1. orthorhombic Cs₂ZnGe₃Te₈ [P2₁2₁2₁]: BEEF-vdW mean atomic volume 41 Å3/atom; vs experimental value: volume = 35.86 Å³/atom (293 K, diffraction)
2. fluorite-type Ga$_2$Au: DFT (LDA) bulk modulus B$_0$ 98 GPa